With GGA-PBEsol, we obtain for Ag<sub>2</sub>PtCeMg<sub>4</sub> (No. 166) a unit-cell edge length a of 4.645 Å, a unit cell dimension c of 26.26 Å, a volumetric mass density of 6.582 g/cm3, a mean nearest-neighbor separation of 2.732 Å, a minimum first-shell distance around Pt of 2.552 Å and a distance from platinum to the furthest atom in its first coordination sphere of 2.787 Å.
With GGA-PBEsol, we obtain for SnPbSTe (No. 160) (-1% biaxial strain in the (0001) plane) a unit-cell edge length a of 4.269 Å, a unit cell dimension c of 21.26 Å, a volumetric mass density of 7.208 g/cm3, a mean nearest-neighbor separation of 2.966 Å, a minimum first-shell distance around Sn of 2.890 Å and a distance from tin to the furthest atom in its first coordination sphere of 3.114 Å.
With GGA-PBE, we obtain for ZnCd<sub>2</sub>S<sub>2</sub>Se (No. 156) a unit-cell edge length a of 4.146 Å, a unit cell dimension c of 10.17 Å, a volumetric mass density of 4.750 g/cm3, a mean nearest-neighbor separation of 2.482 Å, a minimum first-shell distance around Zn of 2.350 Å and a distance from zinc to the furthest atom in its first coordination sphere of 2.520 Å.
With GGA-PBE, we obtain for In<sub>2</sub>MnO<sub>4</sub> (No. 227) a unit-cell edge length a of 9.123 Å, a volumetric mass density of 6.098 g/cm3, a mean nearest-neighbor separation of 2.128 Å, a minimum first-shell distance around In of 2.214 Å and a distance from indium to the furthest atom in its first coordination sphere of 2.214 Å. In experiments on it, a = 9.007 Å (powder).
Calculations on Ge<sub>3</sub>Si<sub>3</sub>N<sub>8</sub> (No. 174) (+2.4% biaxial strain in the (0001) plane) with GGA-PBE yield a unit-cell edge length a of 8.075 Å, a unit cell dimension c of 2.989 Å, a volumetric mass density of 4.075 g/cm3, a mean nearest-neighbor separation of 1.797 Å, a minimum first-shell distance around N of 1.771 Å and a distance from nitrogen to the furthest atom in its first coordination sphere of 1.905 Å.
Calculations on FeW (No. 65) (-3.6% biaxial strain in the (001) plane) with GGA-PBEsol yield a unit-cell edge length a of 3.016 Å, a b of 4.037 Å, a unit cell dimension c of 4.204 Å, a volumetric mass density of 15.55 g/cm3, a mean nearest-neighbor separation of 2.520 Å and a minimum first-shell distance around W of 2.520 Å.
Calculations on Ga<sub>2</sub>YKSb<sub>2</sub> (No. 25) (at 1.5 GPa) with GGA-PBE yield a unit-cell edge length a of 4.055 Å, a b of 4.265 Å, a unit cell dimension c of 9.707 Å, a volumetric mass density of 5.054 g/cm3, a mean nearest-neighbor separation of 2.877 Å and a minimum first-shell distance around Ga of 2.592 Å.
With r²SCAN, we obtain for Hf3ZrTi2N6 (P-1) (+0.8% biaxial strain in the (001) plane) a unit-cell edge length a of 3.177 Å, a b of 5.489 Å, a unit cell dimension c of 8.292 Å, a volumetric mass density of 10.00 g/cm3, a mean nearest-neighbor separation of 2.207 Å and a minimum first-shell distance around N of 2.178 Å.
Calculations on AlVO<sub>3</sub> (No. 161) (no spin) with GGA-PBE yield a unit-cell edge length a of 4.910 Å, a unit cell dimension c of 13.48 Å, a volumetric mass density of 4.458 g/cm3 and a mean nearest-neighbor separation of 1.900 Å.
With GGA-PBE, we obtain for zinc-blende FeN (F-43m) a unit-cell edge length a of 4.234 Å, a volumetric mass density of 6.115 g/cm3, a mean nearest-neighbor separation of 1.833 Å, a minimum first-shell distance around Fe of 1.833 Å and a distance from iron to the furthest atom in its first coordination sphere of 1.833 Å. When FeN (F-43m) is measured, a = 4.307 Å (diffraction).
Calculations on Ga<sub>4</sub>CuRu (No. 47) (+0.75% biaxial strain in the (001) plane) with LDA yield a unit-cell edge length a of 3.164 Å, a b of 4.373 Å, a unit cell dimension c of 6.529 Å, a volumetric mass density of 8.152 g/cm3, a mean nearest-neighbor separation of 2.519 Å and a minimum first-shell distance around Cu of 2.518 Å.
With GGA-PBE, we obtain for ferroelectric orthorhombic ZrO<sub>2</sub> a unit-cell edge length a of 5.325 Å, a b of 5.099 Å, a unit cell dimension c of 5.129 Å, a volumetric mass density of 5.878 g/cm3, a mean nearest-neighbor separation of 2.076 Å and a minimum first-shell distance around Zr of 2.045 Å. Experimentally, ZrO2 (Pca21) has a = 5.26, b = 5.068, c = 5.077 Å (diffraction, on the paper's own axes). Experimentally, ZrO2 (baddeleyite, P21/c) has a density of 5.69 g/cm³ (pigment, specific gravity).
With GGA-PBEsol, we obtain for CuSiSb<sub>2</sub> (No. 123) (at 4 GPa) a unit-cell edge length a of 3.221 Å, a unit cell dimension c of 7.189 Å, a volumetric mass density of 7.460 g/cm3, a mean nearest-neighbor separation of 2.875 Å, a minimum first-shell distance around Sb of 2.848 Å and a distance from antimony to the furthest atom in its first coordination sphere of 3.419 Å.
With GGA-PBE, we obtain for GaScN<sub>2</sub> (No. 156) a unit-cell edge length a of 3.391 Å, a unit cell dimension c of 5.313 Å, a volumetric mass density of 4.478 g/cm3, a mean nearest-neighbor separation of 2.007 Å, a minimum first-shell distance around N of 1.966 Å and a distance from nitrogen to the furthest atom in its first coordination sphere of 2.153 Å.
With GGA-PBEsol, we obtain for Fe2Rh3In (P-3m1) (-1% biaxial strain in the (11-20) plane) a unit-cell edge length a of 4.265 Å, a unit cell dimension c of 5.269 Å, a volumetric mass density of 10.61 g/cm3, a mean nearest-neighbor separation of 2.556 Å, a minimum first-shell distance around Rh of 2.526 Å and a distance from rhodium to the furthest atom in its first coordination sphere of 3.181 Å.
Calculations on Rh<sub>2</sub>CaO<sub>4</sub> (No. 227) (+4.5% uniaxial strain along [111]) with GGA-PBE yield a unit-cell edge length a of 9.026 Å, a volumetric mass density of 5.611 g/cm3, a mean nearest-neighbor separation of 2.114 Å, a minimum first-shell distance around Rh of 2.086 Å, a distance from rhodium to the furthest atom in its first coordination sphere of 2.112 Å and an avg. transverse strain ε<sub>T</sub> of -1.484 %.